Simulation summary

Experimentally, Mg2SiO4 (Fd-3m) has a highest zone-centre phonon of 834 cm⁻¹ (Raman).
Q: What does r²SCAN give for Mg2SiO4 [P-3m1] (remark: without LO-TO splitting)?
A: The top optical phonon is 982 cm⁻¹.

Q: What does r²SCAN give for Ac₂MgThO₆ [P2₁/c] (remark: without LO-TO splitting)?
A: The top optical phonon is 610 cm⁻¹.

Task: estimate the HSE result for PbTa₂O₆ [P4/m] (remark: without LO-TO splitting).
Answer: top optical phonon 1002 cm⁻¹

Task: estimate the r²SCAN result for Na2HfF6 [P21/c] (remark: without LO-TO splitting).
Answer: top optical phonon 578 cm⁻¹

Task: estimate the r2SCAN+rVV10 result for CaPbCu2Te3 [Pnma] (remark: without LO-TO splitting).
Answer: top optical phonon 213 cm⁻¹

Task: estimate the r2SCAN+rVV10 result for Pb₂HgS₂I₂ [C2/m] (remark: without LO-TO splitting).
Answer: top optical phonon 362 cm⁻¹

Task: estimate the r²SCAN result for Ba₄PtS₃ [P4/mmm] (remark: without LO-TO splitting).
Answer: top optical phonon 220 cm⁻¹

Task: estimate the r2SCAN+rVV10 result for NaAuSe [I4/mmm] (remark: without LO-TO splitting).
Answer: top optical phonon 236 cm⁻¹

Q: What does r²SCAN give for CsAgTa₂O₆ [R3m] (remark: without LO-TO splitting)?
A: The top optical phonon is 876 cm⁻¹.

Q: What does r²SCAN give for RbSr(CO3)F [P-6m2] (remark: without LO-TO splitting)?
A: The top optical phonon is 1445 cm⁻¹.

Task: estimate the r²SCAN result for LiScSe₂ [I4₁/amd] (remark: without LO-TO splitting).
Answer: top optical phonon 246 cm⁻¹

Task: estimate the r²SCAN result for Ba₃W₂O₉ [R3̄m] (remark: without LO-TO splitting).
Answer: top optical phonon 868 cm⁻¹

Q: What does r²SCAN give for CaTa₂O₆ [P3̄] (remark: without LO-TO splitting)?
A: The top optical phonon is 766 cm⁻¹.

Q: What does r2SCAN+rVV10 give for RbNi₂Se₃ [R3̄m] (remark: without LO-TO splitting)?
A: The top optical phonon is 295 cm⁻¹.

Task: estimate the r²SCAN result for Li₂HfWO₆ [R3] (remark: without LO-TO splitting).
Answer: top optical phonon 904 cm⁻¹

Q: What does r2SCAN+rVV10 give for Ba2(NO3)(OH)3 [P-62m] (remark: without LO-TO splitting)?
A: The top optical phonon is 3765 cm⁻¹.